First-principles data

According to LAK, L10 NiFe [P4/mmm] (+0.5% biaxial strain in the (110) plane) has a magnetization M of 1.8 μ_B/atom. In the lab, unstrained Fe0.5Ni0.5 (alloy, Fm-3m) shows a saturation moment per atom of 1.56 μB (single crystal, 300 K, disordered, volume magnetization).
At the PBEsol level, Co2 Fe1 Sn1 [P4/mmm, tetragonal] shows a magnetization M of 1.3 μ_B/atom. Experimentally, Co2 Fe1 Sn1 (Fm-3m) has a saturation moment per atom of 1.295 μB (film, 5 K, magnetometry).
According to HSE06, C1 Hf3 N3 V1 [I4mm, tetragonal] (remark: not the ground state) has a magnetization M of 0.3 μ_B/atom.
At the DD-r2SCANH level, F5 K2 Mo1 O1 [I4mm, tetragonal] shows a magnetization M of 0.1 μ_B/atom.
According to HSE06, Cl2 Hg1 Mn1 [C2/m, monoclinic] (+2.4% biaxial strain in the (010) plane) (remark: doubtful: it relaxed to a cell whose proportions differ from the given one's by over 8%) has a magnetization M of 0.0 μ_B/atom.
At the PBEsol level, CuAl2-type FeGe₂ (at 9 GPa) shows a magnetization M of 0.3 μ_B/atom.
According to r2SCAN+D3(BJ), Ba2 Ir1 Ni1 [R3m, rhombohedral] has a magnetization M of 0.2 μ_B/atom.
According to HSE06, Br2 Co1 F2 K2 [C2/m, monoclinic] has a magnetization M of 0.4 μ_B/atom.
According to HSE06, Hg2 Mn3 S2 Te3 [R3m, rhombohedral] (remark: not the ground state) has a magnetization M of 1.5 μ_B/atom.
At the TM level, W3Co [Pm-3n] (on the lattice of V3Co) shows a magnetization M of 0.2 μ_B/atom.
At the rMS-RPBEl level, Co7 Ir1 [Fm3̄m, cubic] shows a magnetization M of 1.7 μ_B/atom.
According to HSE06, InGa3TiSb5 [R3m] (on the lattice of InGa3AlSb5) has a magnetization M of 0.1 μ_B/atom.
According to LDA, Ag1 Bi1 Br8 Cr2 [I422, tetragonal] (remark: not the ground state) has a magnetization M of 0.7 μ_B/atom.
According to r2SCAN, Cr2 Nb1 Si1 [Ama2, orthorhombic] (on the lattice of Ta2NbSi) has a magnetization M of 1.3 μ_B/atom.
According to HSE06, Ag2FeInO4 [C2/m] has a magnetization M of 0.0 μ_B/atom.
According to BEEF-vdW, PtNi2Co3 [P4/mmm] (on the lattice of PtNi2Al3) has a magnetization M of 1.2 μ_B/atom.
At the HSE06 level, Ca1 Ni4 O8 [R3̄m, rhombohedral] (+0.5% biaxial strain in the (0001) plane) shows a magnetization M of 0.2 μ_B/atom.
According to PBEsol, gupeiite (Fe₃Si) (-3.6% uniaxial strain along [110]) has a magnetization M of 1.1 μ_B/atom. In experiments on unstrained Fe3Si (Fm-3m), the saturation moment per atom is 1.2 μB (saturation magnetization).
At the PBEsol+SOC level, Au5 V1 [P2/m, monoclinic] (+1.5% biaxial strain in the (001) plane) shows a magnetization M of 0.0 μ_B/atom.
According to r2SCAN, Ir2Ni [P-3m1] (+2% uniaxial strain along [11-20]) has a magnetization M of 0.2 μ_B/atom.
According to LDA, Al1 Co2 Cu1 Pt2 [P4mm, tetragonal] has a magnetization M of 0.5 μ_B/atom.
At the PBEsol level, Cu1 O4 Sc2 [P4/ncc, tetragonal] (remark: not the ground state) shows a magnetization M of 0.1 μ_B/atom.
According to HLE17, Cu2MoBr6 [R-3] has a magnetization M of 0.2 μ_B/atom.
According to MS-B86bl, VRuF6 [R-3] has a magnetization M of 0.1 μ_B/atom.